| Formula | Space group | Case | experimental value | Theory | Remark | Result |
|---|---|---|---|---|---|---|
| monoclinic Li₃MgRu₄Zn₄ | Cm, no. 8 | - | - | DFT-LDA | doubtful: it includes the strain energy of another functional's geometry | formation energy 0.1 eV/atom |
| rhombohedral Pb₃ZnS₄ | R-3m, no. 166 | - | - | HSE06 hybrid DFT | - | cell volume per atom 24 Å³ per atom |
| hexagonal Zn₃S₂Se | P6₃mc, no. 186 | at 8 GPa | - | GW (G₀W₀@r2SCAN) | - | theoretical electronic band gap 3.4 eV |
| inverse Heusler Mn₂CoGe | - | - | - | PBEsol+SOC | doubtful | theoretical electronic band gap 0.0 eV |
| tetragonal Ti₂Fe₂Ir₂SnAl | P-4m2, no. 115 | - | - | HISS | - | net magnetic moment μ 0.1 Bohr magnetons per atom |
| LaNiSb | P63/mmc | +2.4% biaxial strain in the (10-10) plane | - | PBEsol+DMFT | - | maximum long-time d-shell magnetic moment in the paramagnetic phase 0.052 μ_B; largest instantaneous d-electron local moment 0.966 μ_B; ratio of the quasiparticle effective mass to the band mass 1.158 |
| tetragonal Nb₈In | I4/mmm, no. 139 | - | - | PET-OMAD-S (machine-learned potential) | - | elastic modulus C44 26.42 GPa; νH 0.417; longitudinal wave velocity of the polycrystalline aggregate 4.472 km s⁻¹; transverse elastic wave velocity in the polycrystal 1.687 km s⁻¹; Debye temperature derived from elastic moduli 217.4 K |
| L12 MnPt₃ | - | noncollinear tetrahedral spin configuration | MnPt3 (Cu3Au type, Pm-3m): saturation moment per atom 1.01 μB (0 K, ordered state) | AM05 | - | net magnetic moment μ 0.0 Bohr magnetons per atom |
| Cr3Ir | Immm | - | Cr3Ir (Pm-3n): volume 12.85 Å³/atom (diffraction) | r2SCAN meta-GGA | - | cell volume per atom 12 Å³ per atom |
| Ta2Ir5Rh | Amm2 | - | - | PBEsol+DMFT | - | maximum long-time d-shell magnetic moment in the paramagnetic phase 0.053 μ_B; largest instantaneous d-electron local moment 1.258 μ_B; ratio of the quasiparticle effective mass to the band mass 1.019 |
| rhombohedral LaB₂C | R-3m, no. 166 | - | - | DFT-LDA | without LO-TO splitting | ω_max(Γ) 1383 1/cm |
| trigonal Cd₂Zn₄Se₃Te₃ | P3m1, no. 156 | - | - | PET-OMat-S (machine-learned potential) | - | lowest ω_opt(Γ) (< 0 if imaginary) 17.49 1/cm |
| rhombohedral ordered In₀.₂Ga₀.₂Al₀.₆P | R3m, no. 160 | ε_biax = +3.6% in the (0001) plane | - | GGA-PBEsol | - | directional harmonic mean hole mass ⟨1/mh*⟩⁻¹ 0.326 m_e; strain energy Es 28.04 meV atom⁻¹; mean biaxial stress (tension positive) 5.600 GPa |
| CaPbY4O8 | F-43m | - | - | MS2 | - | directional harmonic mean hole mass ⟨1/mh*⟩⁻¹ 2.064 m_e |
| trigonal ordered In₀.₂₅Al₀.₇₅Sb₀.₇₅As₀.₂₅ | P3m1, no. 156 | ε_biax = -1% in the (11-20) plane | - | PET-MAD-S 1.6 (machine-learned potential) | - | cell volume per atom 29 Å³ per atom |
| rhombohedral ordered In₂Se₀.₅S₀.₅ | R-3m, no. 166 | - | - | r2SCAN meta-GGA | - | a 4.032 Å; unit cell dimension c 67.86 Å; density 5.947 g cm⁻³; mean nearest-neighbour (NN) spacing 2.876 Å; shortest center-to-vertex distance in the In coordination polyhedron 2.805 Å; longest In bond length in the first coordination shell 3.261 Å |
| delafossite ScCuO₂ | R-3m, no. 166 | under biaxial strain of +4.5% in the (0001) plane, other dimensions fixed | - | AM05 | doubtful | directional harmonic mean hole mass ⟨1/mh*⟩⁻¹ 1.073 m_e |
| monoclinic ordered Mo₀.₇₅W₀.₂₅O₃ | Cm, no. 8 | ε_biax = +2% in the (001) plane | - | SOGGA11 | doubtful | directional harmonic mean hole mass ⟨1/mh*⟩⁻¹ 2.173 m_e |
| monoclinic CrMoN₂ | Cm, no. 8 | - | - | GGA-PBEsol | - | density 7.962 g cm⁻³; mean nearest-neighbour (NN) spacing 2.079 Å; a 4.897 Å; lattice constant b 2.876 Å; unit cell dimension c 5.454 Å; conventional unit-cell parameter β 107.1 ° |
| triclinic C₈H₁₂Se₄ | P-1, no. 2 | - | - | rVV10 | - | density 2.454 g cm⁻³; mean nearest-neighbour (NN) spacing 1.295 Å; a 6.547 Å; lattice constant b 6.781 Å; unit cell dimension c 7.940 Å; avg. 1NN shell distance (Se site) 1.657 Å |
| tetragonal Ag₃Ni | P4/mmm, no. 123 | - | - | EAM (force field) | - | lowest ω_opt(Γ) (< 0 if imaginary) 84.51 1/cm |
| rhombohedral ordered Sn₀.₅Ge₀.₅Se | R-3m, no. 166 | - | - | r2SCAN meta-GGA | - | a 4.107 Å; unit cell dimension c 20.21 Å; density 5.895 g cm⁻³; mean nearest-neighbour (NN) spacing 2.876 Å |
| monoclinic HfV₃O₈ | C2/m, no. 12 | - | - | revTPSS | - | net magnetic moment μ 0.2 Bohr magnetons per atom |
| monoclinic Mg₄ZnCdSe₆ | C2, no. 5 | - | - | GGA-PBEsol | doubtful | electron band mass 0.26 m_e |